r²SCAN run on Ba7TiTa8O16N8 (#6) finished: volume per atom = 14 Å³ per atom
r²SCAN run on YPtGa3 (#107) finished: calculated density = 8.74 g/cm3, signed distance to the hull of all other phases (positive above) = 13 meV per atom, cohesive energy = 4.49 eV per atom, density of states at the Fermi level = 0.38 per eV per atom
HSE06 run on silver tetrathioarsenate (Ag3AsS4) (#31) finished: calculated min. direct gap = 1.75 eV
r²SCAN run on Y2Sc4O9 (#165) finished: formation energy per atom = -3.8 eV per atom
the study of adsorption in HSE06+D4 (starting from r²SCAN's structures) run on IrPdB (#43), (010) facet finished: HSE06-D4 Ead of H = -0.76 eV, HSE06-D4 Ead of S = -2.42 eV, HSE06-D4 adsorption energy of H relative to that of S = 1.66 eV
r²SCAN run on Y3In (#221) finished: formation energy per atom = -0.3 eV per atom
HSE06 run on bismuth(III) selenite (Bi2(SeO3)3) (#14) finished: calculated Eg = 4.8 eV
r²SCAN run on NbCoRu (#74), (103) facet finished: work function φ = 4.5 eV
r²SCAN run on SrPd2Ag3 (P6/mmm), (10-10) surface finished: surface energy σ = 1.1 J/m^2
r²SCAN run on Nb2Si (Pnma) finished: modulus of rigidity = 112 GPa, Young's modulus = 283 GPa
HSE06 run on BaCa2(AsO4)2 (#15) finished: calculated min. direct gap = 5.88 eV
r²SCAN+U run on PbNi6Mn2Te3O18 (P63/m) finished: formation energy per atom = -1.4 eV per atom
GGA-PBEsol run on Cr47C48P (#189) finished: volume per atom = 8 Å³ per atom
r²SCAN run on NiGaAlO4 (#91) finished: formation energy per atom = -2.3 eV per atom
r²SCAN run on NiV9O15 (#2), (01-2) facet finished: work function φ = 3.9 eV
r²SCAN run on Hf2Ni3Si4 (#64) finished: compression modulus = 192 GPa
r²SCAN run on ScPd2In2 (#164), (0001) facet finished: work function φ = 4.0 eV
DD-RSH-CAM with spin-orbit coupling run on MgCdSi2As4 (#82) finished: calculated DD-RSH-CAM direct–fundamental gap difference Eg,dir − Eg = 0.00 eV
the study of doping limits (r²SCAN+rVV10, against HSE06's band edges) run on Cu2CdIn2Se5 (#8) finished: n-type Fermi-level limit below EC = -0.13 eV, p-type pinning energy relative to the VBM = 0.04 eV
r²SCAN run on OsSi15C16 (#8), (021) facet finished: surface energy σ = 2.6 J/m^2
r²SCAN+rVV10 run on Sc2PtSn (Fm-3m) finished: formation energy per atom = -0.9 eV per atom
r²SCAN run on Ru2Ge3 (Pbcn) finished: volume per atom = 15 Å³ per atom [measured: volume = 15.11 Å³/atom (diffraction)]
r²SCAN+rVV10 run on PbO (Pmn21) finished: modulus of rigidity = 12 GPa, Young's modulus = 32 GPa
r²SCAN run on SrCaSi (#62) finished: modulus of rigidity = 25 GPa, Young's modulus = 61 GPa
r²SCAN run on TbHf4N6 (Cmcm) finished: calculated density = 11.62 g/cm3, signed distance to the hull of all other phases (positive above) = -60 meV per atom, density of states at the Fermi level = 0.09 per eV per atom
G₀W₀@r²SCAN (with r²SCAN's spin-orbit coupling added) run on Zn3In2Se6 (#146) finished: smallest direct bandgap in single-shot GW (G₀W₀) with spin–orbit effects = 2.09 eV, calculated difference between the direct and fundamental band gaps (G0W0+SOC) = 0.00 eV
r²SCAN+rVV10 run on orthorhombic cobalt ditelluride (#58) finished: largest atomic magnetic moment = 1.15 μB, saturation magnetization = 0.18 T, unsigned degree of spin polarisation at EF = 100 %, FM stabilisation energy against the most favourable competing order = 86.6 meV per magnetic atom
r²SCAN+rVV10 run on LuBeGe (#187) finished: compression modulus = 102 GPa
r²SCAN+rVV10 run on Ba5Nb4O15 (#164), (0001) facet finished: semilocal electron affinity χ = E_vac − EC = 2.04 eV, VBM depth below vacuum (semi-local functional) = 5.24 eV
r²SCAN run on MoCrP2 (#31) finished: compression modulus = 120 GPa
the study of adsorption in HSE06 (starting from r²SCAN+rVV10's structures) run on BiSb3S6 (#11), (001) facet finished: ΔE_ads(CO) at the HSE06 level = -0.07 eV
r²SCAN run on Zr3Ga2 (#127) finished: volume per atom = 20 Å³ per atom [measured: volume = 19.94 Å³/atom (diffraction)]